DFT results

Crystal, Space group, Case, Theory, Remark, Volume per atom [Å^3/atom], lab value
CaNi4O8, "R-3m, rhombohedral", uniaxially strained by -0.5% along [0001], PET-OMat-S (machine-learned potential), -, 12, -
ZrVP, P-62m, -, AM05, -, 15, ZrVP (Pnma): volume = 15.39 Å³/atom (diffraction)
LaIr2, "Fd-3m, cubic", -, optB88-vdW, -, 19, volume = 18.92 Å³/atom (diffraction)
Ga2Al3N3P2, "R3m, rhombohedral", at 5 gigapascals, SevenNet-0 (machine-learned potential), doubtful: it relaxed to a cell whose proportions differ from the given one's by over 8%, 14, -
In2SnS, I-42d, -, hybrid DFT (HSE06), -, 31, -
CuCd2GaS4, "I-4, tetragonal", -, DFT-PBEsol, doubtful: two programs disagree under PBEsol, 21, -
W2C, "I4/mcm, tetragonal", -, MACE-MPA-0 (machine-learned potential), -, 12, -
BAl3N2P2, "P3m1, trigonal", -, MS0, -, 14, -
ordered HgSe0.25Te0.75, "P-4m2, tetragonal", -, DFT-PBEsol, doubtful: two programs disagree under PBEsol, 33, -
InSnF5, "Immm, orthorhombic", -, AM05, -, 21, -
Ba2Bi2O2Te3, C2/m, -, MACE-MPA-0 (machine-learned potential), -, 31, -
MgCdSnS3, "P3m1, trigonal", ε_biax = +1% in the (11-20) plane, PET-OMat-S (machine-learned potential), -, 22, -